DFT results

| Compound | Space group | Case | Theory | Remark | Volume [Å3/atom] | experiment |
|---|---|---|---|---|---|---|
| NbRu2Al | Fm-3m | +1.5% uniaxial strain along [111] | HISS | - | 14 | unstrained NbRu2Al (Fm-3m): volume 14.43 Å³/atom (diffraction) |
| Au2 Ca1 Ga2 Sr1 | P-3m1, trigonal | - | HSE06 hybrid DFT | - | 23 | - |
| Cu1 Ni1 W2 | P4/mmm, tetragonal | - | DFT (PBEsol) | - | 13 | - |
| alpha-Sr2VO4 | - | - | rMS-RPBEl | - | 14 | volume 13.22 Å³/atom (diffraction) |
| ordered Mg0.25Hg0.75Te | P-43m, cubic | - | HISS | - | 34 | - |
| CsScTe2 | P63/mmc | - | DFT (PBEsol) | - | 34 | - |
| Au1 Ca1 Cu1 Sr1 | Amm2, orthorhombic | - | PET-OMAD-S (machine-learned potential) | - | 26 | - |
| Ga1 In1 N4 Sn1 Zn1 | Pm, monoclinic | - | r2SCAN+SOC | - | 13 | - |
| Sr2MnWO6 | I4/m | - | DFT (PBEsol) | not the ground state | 12 | Sr2MnWO6 (P21/c): volume 12.92 Å³/atom (diffraction) |
| In2 N1 Sc2 | R-3m, rhombohedral | - | r2SCAN meta-GGA | - | 19 | - |
| Bi1 In6 Pt3 | Cm, monoclinic | - | DFT (PBEsol) | - | 23 | - |
| C1 S2 Y4 | Cmmm, orthorhombic | - | DFT (PBEsol) | - | 22 | - |
| In2Al2PAs3 | P3m1 | - | DFT-LDA | - | 24 | - |
| Mg2SiSeS3 | P1 | - | PET-OMAD-S (machine-learned potential) | - | 22 | - |
| La4 Sc1 | R-3m, rhombohedral | pressurized to 2 GPa | HSE03 | - | 33 | - |
| Ca1 Pd2 Zr2 | I4/mmm, tetragonal | - | r2SCAN+SOC | - | 23 | - |